Computed values

SnZn3Se4 (tin zinc selenide) (I4/mmm, tetragonal) was studied in DFT (r2SCAN), where its crystallographic density Dx equals 6.290 g/cm³, its nearest-neighbor distance averaged over all atoms equals 2.663 Å, its unit cell dimension a equals 5.546 Å, its c lattice constant equals 10.83 Å and its ⟨d⟩ from the Zn site to its 6 NNs equals 2.737 Å.
Within DFT (PBEsol), CsCl-type CoSi (opposite spins on successive (110) layers) is found to have a crystallographic density Dx of 6.890 g/cm³ and a nearest-neighbor distance averaged over all atoms of 2.390 Å. When CoSi (FeSi type, P213) is measured, the density is 6.506 g/cm³.
Within DFT (r2SCAN), B2 RhAl (Pm-3m) (-0.75% biaxial strain in the (001) plane) is found to have a crystallographic density Dx of 8.237 g/cm³, a nearest-neighbor distance averaged over all atoms of 2.572 Å, a min. Rh–1NN distance of 2.572 Å, a longest Rh bond length in the first coordination shell of 2.572 Å and a lattice strain Δd/d0 of the (001) planes of 0.685 %. Experiment gives unstrained RhAl (Pm-3m) a density of 8.1 g/cm³ (X-ray).
the Ni-Pt-Cu compound Ni5PtCu10 (Cmmm, orthorhombic) was studied in DFT (r2SCAN), where its crystallographic density Dx equals 10.23 g/cm³, its nearest-neighbor distance averaged over all atoms equals 2.481 Å, its unit cell dimension a equals 7.079 Å, its length of lattice vector b equals 10.17 Å, its c lattice constant equals 5.069 Å and its ⟨d⟩ from the Pt site to its 12 NNs equals 2.565 Å.
Within DFT (r2SCAN), In2SnP (indium tin phosphide) (P63/mmc, hexagonal) is found to have a crystallographic density Dx of 6.411 g/cm³, a nearest-neighbor distance averaged over all atoms of 2.830 Å, a unit cell dimension a of 3.890 Å, a c lattice constant of 15.00 Å and a ⟨d⟩ from the P site to its 6 NNs of 2.723 Å.
the Ba-Ca-Ni-Cu compound BaCa3Ni6Cu2 (R3m, rhombohedral) was studied in DFT (r2SCAN), where its crystallographic density Dx equals 6.330 g/cm³, its nearest-neighbor distance averaged over all atoms equals 2.680 Å, its unit cell dimension a equals 5.172 Å, its c lattice constant equals 25.03 Å and its ⟨d⟩ from the Ni site to its 12 NNs equals 2.798 Å.
Within DFT (r2SCAN), the Ba-Sr-Ca-Zn compound Ba5Sr3Ca2Zn2 (I4mm, tetragonal) (ordering with I4mm symmetry, 29% of pairs unlike) is found to have a crystallographic density Dx of 3.324 g/cm³, a nearest-neighbor distance averaged over all atoms of 3.782 Å, a unit cell dimension a of 5.832 Å and a c lattice constant of 34.09 Å.
zinc-blende GaSb (F-43m) (-1.6% biaxial strain in the (001) plane) was studied in DFT (r2SCAN), where its crystallographic density Dx equals 5.619 g/cm³, its nearest-neighbor distance averaged over all atoms equals 2.639 Å, its min. Ga–1NN distance equals 2.639 Å, its longest Ga bond length in the first coordination shell equals 2.639 Å and its lattice strain Δd/d0 of the (001) planes equals 1.347 %. Experiment gives unstrained GaSb (sphalerite, F-43m) a density of 5.619 g/cm³.
SnPdTe3Se (P3m1) was studied in DFT (PBEsol), where its crystallographic density Dx equals 7.465 g/cm³, its nearest-neighbor distance averaged over all atoms equals 2.800 Å, its unit cell dimension a equals 4.066 Å, its c lattice constant equals 10.67 Å and its ⟨d⟩ from the Sn site to its 6 NNs equals 2.976 Å.
Within DFT (PBEsol), the Hf-Mn-Rh-Cu compound HfMnRhCu (P-42m, tetragonal) is found to have a crystallographic density Dx of 11.26 g/cm³, a nearest-neighbor distance averaged over all atoms of 2.639 Å, a unit cell dimension a of 6.499 Å, a c lattice constant of 5.585 Å and a ⟨d⟩ from the Cu site to its 14 NNs of 2.865 Å.
Ir4HgIn3 (P4/mmm) was studied in DFT (r2SCAN), where its crystallographic density Dx equals 16.12 g/cm³, its nearest-neighbor distance averaged over all atoms equals 2.791 Å, its unit cell dimension a equals 4.565 Å, its c lattice constant equals 6.493 Å and its mean first-shell distance ⟨R⟩ for the In site equals 2.882 Å.
Be2Si2SbAs3 (C2) was studied in hybrid DFT (HSE06), where its crystallographic density Dx equals 4.345 g/cm³, its nearest-neighbor distance averaged over all atoms equals 2.301 Å, its unit cell dimension a equals 12.12 Å, its length of lattice vector b equals 5.441 Å, its c lattice constant equals 5.445 Å and its β (conventional cell) equals 116.4 deg.
Within DFT (PBEsol), the Ba-Ir-Ni-Cd compound Ba2IrNiCd4 (Amm2, orthorhombic) is found to have a crystallographic density Dx of 8.319 g/cm³, a nearest-neighbor distance averaged over all atoms of 2.810 Å, a unit cell dimension a of 8.029 Å, a length of lattice vector b of 4.401 Å, a c lattice constant of 11.02 Å and a ⟨d⟩ from the Ni site to its 6 NNs of 2.726 Å.
Within DFT (r2SCAN), Pd3Ge (Pmmn) is found to have a crystallographic density Dx of 10.99 g/cm³, a nearest-neighbor distance averaged over all atoms of 2.683 Å, a unit cell dimension a of 4.497 Å, a length of lattice vector b of 5.620 Å, a c lattice constant of 4.684 Å and a ⟨d⟩ from the Pd site to its 12 NNs of 2.762 Å.
HfZr3Ti3Al (P3m1) was studied in DFT (r2SCAN), where its crystallographic density Dx equals 6.463 g/cm³, its nearest-neighbor distance averaged over all atoms equals 2.935 Å, its unit cell dimension a equals 6.144 Å, its c lattice constant equals 9.788 Å and its ⟨d⟩ from the Al site to its 12 NNs equals 3.036 Å.
A15 Ta was studied in DFT (r2SCAN), where its crystallographic density Dx equals 16.19 g/cm³, its nearest-neighbor distance averaged over all atoms equals 2.726 Å, its unit cell dimension a equals 5.295 Å and its mean first-shell distance ⟨R⟩ for the Ta site equals 3.051 Å. In the lab, it shows a = 5.295 Å (A15 (beta-W type), 293 K, powder X-ray diffraction). In the lab, Ta (Im-3m) shows a density of 16.6 g/cm³ (bulk).
Within DFT (r2SCAN), KZn2F5 (Immm) is found to have a crystallographic density Dx of 4.603 g/cm³, a nearest-neighbor distance averaged over all atoms of 2.142 Å, a unit cell dimension a of 3.241 Å, a length of lattice vector b of 5.304 Å, a c lattice constant of 11.12 Å and a ⟨d⟩ from the Zn site to its 7 NNs of 2.115 Å.
Within DFT (PBEsol), Ag2In (C2/m) is found to have a crystallographic density Dx of 9.893 g/cm³, a nearest-neighbor distance averaged over all atoms of 2.862 Å, a unit cell dimension a of 10.62 Å, a length of lattice vector b of 3.181 Å, a c lattice constant of 6.923 Å and a β (conventional cell) of 108.3 deg.
the V-W-Ir compound V4WIr5 (P4/mmm, tetragonal) was studied in DFT (PBEsol), where its crystallographic density Dx equals 16.31 g/cm³, its nearest-neighbor distance averaged over all atoms equals 2.658 Å, its unit cell dimension a equals 2.729 Å, its c lattice constant equals 18.44 Å and its ⟨d⟩ from the W site to its 12 NNs equals 2.738 Å.
Within DFT (r2SCAN), CrPt2Zn (P4/mmm) is found to have a crystallographic density Dx of 14.73 g/cm³, a nearest-neighbor distance averaged over all atoms of 2.680 Å, a unit cell dimension a of 2.805 Å, a c lattice constant of 7.268 Å and a ⟨d⟩ from the Zn site to its 12 NNs of 2.715 Å.
the Mn-Pt compound Mn7Pt (P4/mmm, tetragonal) was studied in DFT (PBEsol) (remark: not the ground state; doubtful), where its crystallographic density Dx equals 10.54 g/cm³, its nearest-neighbor distance averaged over all atoms equals 2.473 Å, its unit cell dimension a equals 3.600 Å, its c lattice constant equals 7.050 Å and its mean first-shell distance ⟨R⟩ for the Mn site equals 2.610 Å.
Within r2SCAN+D3(BJ), MgCu2ZnO4 (magnesium copper zinc oxide) (Pmm2, orthorhombic) is found to have a crystallographic density Dx of 5.515 g/cm³, a nearest-neighbor distance averaged over all atoms of 1.972 Å, a unit cell dimension a of 3.780 Å, a length of lattice vector b of 4.019 Å, a c lattice constant of 5.565 Å and a ⟨d⟩ from the Cu site to its 5 NNs of 2.056 Å.
Within DFT (r2SCAN), VMoB2 (Amm2) is found to have a crystallographic density Dx of 7.228 g/cm³, a nearest-neighbor distance averaged over all atoms of 2.047 Å, a unit cell dimension a of 3.024 Å, a length of lattice vector b of 3.102 Å, a c lattice constant of 8.252 Å and a ⟨d⟩ from the V site to its 6 NNs of 2.266 Å.
Within DFT (PBEsol), AlBSb2 (R3m) is found to have a crystallographic density Dx of 5.016 g/cm³, a nearest-neighbor distance averaged over all atoms of 2.379 Å, a unit cell dimension a of 3.993 Å, a c lattice constant of 20.24 Å and a ⟨d⟩ from the Al site to its 4 NNs of 2.585 Å.